rubidium hafnium iodide Rb2HfI6 in Fm-3m, cubic by PBE0@PBE → computed band gap Eg 4.0 eV
LaYO3 in P3m1, -3.6% biaxial strain in the (11-20) plane, other dimensions held by B3LYP → computed band gap Eg 6.0 eV
manganese bromide MnBr2 in C2/m, monoclinic, (001) in-plane biaxial strain of +1.6% by rVV10 → computed band gap Eg 1.6 eV [expt.: MnBr2 (P-3m1): band gap = 5.1 eV (film, 2 layers, 1.7 K, scanning tunnelling spectroscopy)]
Pb4S3Se, free-standing 2D crystal by r2SCAN+rVV10 → computed band gap Eg 1.2 eV
strontium hafnium tin oxide Sr2HfSnO6 in P4/mmm, tetragonal, at 6 GPa by r²SCAN → computed band gap Eg 4.8 eV
Bi3SbPO4Cl in Cm, monoclinic by GGA-PBE → computed band gap Eg 1.0 eV
intermetallic Mg5Ag in R32, rhombohedral by GGA-PBEsol → computed band gap Eg 0.0 eV
Ba2OTe in R-3m, -0.75% biaxial strain in the (11-20) plane by HSE06@PBE → computed band gap Eg 1.7 eV [expt.: unstrained Ba2OTe (P4/nmm): band gap = 2.93 eV (single crystal, optical absorption edge)]
HfO2 in P42/nmc, -2.4% biaxial strain in the (001) plane by HSE06@PBE → computed band gap Eg 6.3 eV [expt.: unstrained HfO2 (phase not stated): band gap = 5.8 eV (approximate value)]
SiO2 in P6222, hexagonal, at 6 GPa by r²SCAN → computed band gap Eg 6.2 eV [expt.: SiO2 (quartz, P3121) at ambient pressure: band gap = 9.0 eV (approximate)]
tungsten molybdenum oxide W3MoO12 in P4, tetragonal, (001) in-plane biaxial strain of -2% by GGA-PBE → computed band gap Eg 0.8 eV
GaAlSeS in P3m1, trigonal, (0001) in-plane biaxial strain of +1.2% by GW (G₀W₀@PBE) → computed band gap Eg 2.0 eV
Ga4TeSe2S in Cm, monoclinic, (001) in-plane biaxial strain of +2.4% by HSE06@PBE → computed band gap Eg 1.1 eV
Ca2PI in R-3m, rhombohedral, ε_[11-20] = +2.4%, uniaxial by GGA-PBE → computed band gap Eg 1.7 eV
intermetallic La3Al in P63/mmc, hexagonal, fixed Ce3Al cell by GGA-PBE → computed band gap Eg 0.0 eV [expt.: unstrained La3Al (Pm-3m): band gap = 0 eV (a metal, no gap)]
Ag2Cu3NiIn2 in R3m, at 3 GPa by r²SCAN → computed band gap Eg 0.0 eV
HfNbCN in R3m, rhombohedral by PW91 → computed band gap Eg 0.0 eV
indium gallium arsenide In3GaAs4 in R3m, rhombohedral, under uniaxial strain of +3.6% in the [0001] direction, other dimensions fixed by rev-vdW-DF2 → computed band gap Eg 0.0 eV [expt.: unstrained In0.75Ga0.25As (alloy, F-43m): band gap = 0.57 eV (12 K, band-to-band photoluminescence peak)]
Ta3Ge4Si2 in C222, orthorhombic, ε_[001] = +2%, uniaxial by LAK → computed band gap Eg 0.0 eV
cubic SrTiO3, (110) in-plane biaxial strain of -2.4% by HSEsol → computed band gap Eg 3.1 eV [expt.: unstrained SrTiO3 (cubic perovskite, Pm-3m): band gap = 3.25 eV]
WReS4 in P21/m, at 3 GPa by rev-vdW-DF2 → computed band gap Eg 0.0 eV
Hg4S3Se in C2/m, on the lattice of Pb4S3Se by r²SCAN → computed band gap Eg 0.0 eV
intermetallic Ni3In2Bi2 in C2/m, monoclinic, (100) in-plane biaxial strain of +4.5% by r²SCAN → computed band gap Eg 0.0 eV
FeCu3 in P4/mmm by GGA-PBE → computed band gap Eg 0.0 eV